trigonal FeSi₃₅C₃₆ [P3m1] by r2SCAN (remark: the magnetic order is undecided) -> maximum on-site magnetic moment 3.06 μB, net magnetization 0.06 T, modulus of the electron spin polarization P(E_F) 100 %, lowest energy among non-FM spin configurations, referenced to FM 0.0 meV per magnetic atom
trigonal Li₂BaTe₂ [P3̄m1] by an estimate of Ce³⁺'s light (PBEsol ΔSCF and a learned potential's force constants, scaled to measurement) -> estimated E_em (Ce³⁺, 5d→4f) 2.97 eV